Calculated properties

With DFT-r2SCAN, we obtain for Y3RuZn2 (space group #123) a volume of 22 Å³/atom.
With DFT (LDA), we obtain for Ti2Ni (space group I4/mmm) (-1.2% biaxial strain in the (001) plane) a volume of 14 Å³/atom. Experiment gives unstrained Ti2Ni (Fd-3m) a volume of 14.94 Å³/atom (diffraction).
With rVV10, we obtain for In2AlGaSSe3 (space group Cm) a volume of 27 Å³/atom.
Calculations on Ti3Au (space group #63) with r²SCAN+SOC yield a volume of 17 Å³/atom. In the lab, Ti3Au (Pm-3m) shows a volume of 17.83 Å³/atom (diffraction).
Calculations on ordered Cs0.5K0.5CdAs0.25P0.75 (space group #8) (at 1 GPa) with DFT-HSE06 yield a volume of 30 Å³/atom.
Calculations on BiNbO4 (bismuth orthoniobate) (space group #88) with MS-B86bl yield a volume of 14 Å³/atom. When BiNbO4 (P-1) is measured, the volume is 13.55 Å³/atom (diffraction).
Calculations on NbNi (space group #129) with MS-B86bl yield a volume of 14 Å³/atom.
Calculations on ordered AlP0.4As0.6 (space group #5) with vdW-DF-C09 yield a volume of 22 Å³/atom.
Calculations on FePd2Cu (space group #123) (-1.5% uniaxial strain along [001]) with DFT-r2SCAN yield a volume of 14 Å³/atom.
Calculations on rock-salt GaN (space group Fm-3m) (-2% biaxial strain in the (111) plane) with PET-OMat-S+D3(BJ) (machine-learned potential) yield a volume of 9 Å³/atom. When unstrained GaN (P63mc) is measured, the volume is 11.52 Å³/atom (diffraction).
Calculations on HfPdNi2Ge2 (space group P4mm) (+3% biaxial strain in the (001) plane) with DFT-r2SCAN yield a volume of 15 Å³/atom.
Calculations on La3C (space group #166) with DFT-r2SCAN yield a volume of 31 Å³/atom.
With SevenNet-l3i5 (machine-learned potential), we obtain for Rb2NaAlF6 (space group #164) a volume of 18 Å³/atom.
With PET-OMat-S (machine-learned potential), we obtain for BePb2S3 (space group #71) a volume of 22 Å³/atom.
With PET-OMAD-S (machine-learned potential), we obtain for Nb2VCu2 (space group Fmmm) a volume of 14 Å³/atom.
With DFT-r2SCAN, we obtain for AgInTe2O8 (space group #12) (+3% biaxial strain in the (001) plane) (remark: doubtful: it relaxed to a cell whose proportions differ from the given one's by over 8%) a volume of 16 Å³/atom.
Calculations on Mg2Cd2Hg2TeS5 (space group #5) (-1.5% uniaxial strain along [010]) with DFT-PBEsol yield a volume of 26 Å³/atom.
Calculations on TiIr7 (space group #225) with DFT (LDA) yield a volume of 14 Å³/atom.
Calculations on Sr3Al2O6 (tristrontium aluminate) (space group #139) with DFT-PBEsol yield a volume of 13 Å³/atom.
Calculations on Al5N3As2 (space group #8) with DFT-r2SCAN yield a volume of 14 Å³/atom.
With DFT-PBEsol, we obtain for Ti5AlMo3Ni3 (space group #35) a volume of 14 Å³/atom.
With PET-OMat-S+D3(BJ) (machine-learned potential), we obtain for K2TiH6 (space group #189) a volume of 11 Å³/atom.
With PBEsol+D3(BJ), we obtain for CsRbLi4AsP (space group Pmm2) a volume of 23 Å³/atom.
With DFT-HSE06, we obtain for KI2 (space group #12) a volume of 54 Å³/atom.
With LAK, we obtain for A15 Mo3Al (space group #223) a volume of 16 Å³/atom.
Calculations on InAlTe3 (space group #11) with HSE06+D3 yield a volume of 35 Å³/atom.
With DFT-r2SCAN, we obtain for PtS (platinous sulfide) (space group #131) (-0.8% biaxial strain in the (110) plane) a volume of 19 Å³/atom. In the lab, unstrained PtS (P42/mmc) shows a volume of 18.36 Å³/atom (diffraction).
With DFT-PBEsol, we obtain for Sr2Ag2Al (space group #71) a volume of 26 Å³/atom.
Calculations on Ag4CuAl5 (space group #187) with DFT-HSE06 yield a volume of 16 Å³/atom.
With DFT-HSE06, we obtain for BaSr5Zr6O18 (space group #187) a volume of 15 Å³/atom.
With DFT-PBEsol, we obtain for In3GaP4 (space group P-43m) a volume of 24 Å³/atom.
Calculations on ordered InP0.5As0.25Sb0.25 (space group #156) (-2% biaxial strain in the (0001) plane) with DFT (LDA) yield a volume of 27 Å³/atom.